* wurtzite SiC, started as wurtzite: DFT (LDA) elastic constant C33 561.5 GPa, elastic constant C44 154.0 GPa, Poisson's ratio (Hill average) 0.175, Vickers hardness (empirical estimate) 28.65 GPa, longitudinal speed of sound in a polycrystal 12.16 km/s, transverse speed of sound in a polycrystal 7.631 km/s; vs experiment: SiC (alpha, P63mc): Poisson's ratio 0.142 (ceramic, 298 K, sintered, >98 wt% SiC, bulk density 3.14-3.18 g/cm3); SiC (phase not stated): Knoop hardness 2500 kgf/mm² (CVD), longitudinal speed of sound 11400 m/s (ceramic, sintered, high density plate, ultrasound), transverse speed of sound 7600 m/s, or 7.6 km/s (ceramic, 1.8% porosity)
* Cd₂Zn₂S₃Se (space group P3m1): DFT (PBEsol) elastic constant C33 122.5 GPa, elastic constant C44 18.74 GPa, Poisson's ratio (Hill average) 0.345, longitudinal speed of sound in a polycrystal 4.385 km/s, transverse speed of sound in a polycrystal 2.132 km/s, elastic Debye temperature 251.9 K
* Na2TaNbO6 (space group P4/mmm): DFT (r2SCAN) elastic constant C33 462.4 GPa, elastic constant C44 82.67 GPa, Poisson's ratio (Hill average) 0.262, longitudinal speed of sound in a polycrystal 8.027 km/s, transverse speed of sound in a polycrystal 4.562 km/s, elastic Debye temperature 654.2 K
* CdZn₃S₄ (space group P3m1): DFT (PBEsol) elastic constant C33 140.5 GPa, elastic constant C44 23.28 GPa, Poisson's ratio (Hill average) 0.329, longitudinal speed of sound in a polycrystal 4.990 km/s, transverse speed of sound in a polycrystal 2.520 km/s, elastic Debye temperature 307.3 K
* BNO₄ (space group I-4): DFT (PBEsol) elastic constant C33 237.6 GPa, elastic constant C44 133.1 GPa
* rutile SnO2 (space group P42/mnm): DFT (LDA) elastic constant C33 410.7 GPa, elastic constant C44 83.53 GPa; vs experiment: C33 449.6 GPa (cassiterite (rutile structure), 298 K), C44 103.7 GPa (single crystal)
* 1T-HfSe2 (space group P-3m1): PBE+D3(BJ) elastic constant C33 46.44 GPa, elastic constant C44 14.37 GPa, Poisson's ratio (Hill average) 0.204
* ilmenite-type ZnGeO₃: DFT (PBE) elastic constant C33 237.3 GPa, elastic constant C44 19.21 GPa
* wurtzite AlN (space group P63mc), on the lattice of GaN: DFT (PBEsol) elastic constant C33 307.5 GPa, elastic constant C44 103.0 GPa, Poisson's ratio (Hill average) 0.184, longitudinal speed of sound in a polycrystal 9.982 km/s, transverse speed of sound in a polycrystal 6.214 km/s, elastic Debye temperature 907.0 K; vs experiment: unstrained AlN (P63mc): Poisson's ratio 0.237 (ceramic, sintered, 4-6 um grains, 1-2% voids), longitudinal speed of sound 10500 m/s (ceramic), transverse speed of sound 6.27 km/s (typical polycrystalline ceramic, density 3.23 g/cm3); unstrained AlN (hexagonal, P63mc): Debye temperature 950 K (from elastic constants, from polycrystalline elastic constants); unstrained AlN (wurtzite, P63mc): C33 390 GPa (300 K), C44 125 GPa (298 K)
* MoWSe₄ (space group P-6m2): rVV10 elastic constant C33 55.53 GPa, elastic constant C44 14.12 GPa, Poisson's ratio (Hill average) 0.236
* Ga₃AlN₄ (space group P3m1): DFT (PBE) elastic constant C33 361.6 GPa, elastic constant C44 93.06 GPa, Poisson's ratio (Hill average) 0.246, Vickers hardness (empirical estimate) 16.34 GPa, longitudinal speed of sound in a polycrystal 7.799 km/s, transverse speed of sound in a polycrystal 4.526 km/s
* Zn2SSe (space group P-4m2): DFT (PBE) elastic constant C33 87.94 GPa, elastic constant C44 40.66 GPa, Poisson's ratio (Hill average) 0.296, longitudinal speed of sound in a polycrystal 4.750 km/s, transverse speed of sound in a polycrystal 2.556 km/s, elastic Debye temperature 303.9 K
* BaHgO₂ (space group R-3m): DFT (PBE) elastic constant C33 132.6 GPa, elastic constant C44 1.60 GPa
* Cd₂ZnN₂ (space group I4/mmm): DFT (PBEsol) elastic constant C33 202.4 GPa, elastic constant C44 15.17 GPa, Poisson's ratio (Hill average) 0.381, longitudinal speed of sound in a polycrystal 4.511 km/s, transverse speed of sound in a polycrystal 1.976 km/s, elastic Debye temperature 272.6 K
* 4H-SnS₂: optB88-vdW elastic constant C33 35.56 GPa, elastic constant C44 11.92 GPa
* Sn3C2Ge (space group I-4m2): DFT (PBE) elastic constant C33 120.2 GPa, elastic constant C44 58.12 GPa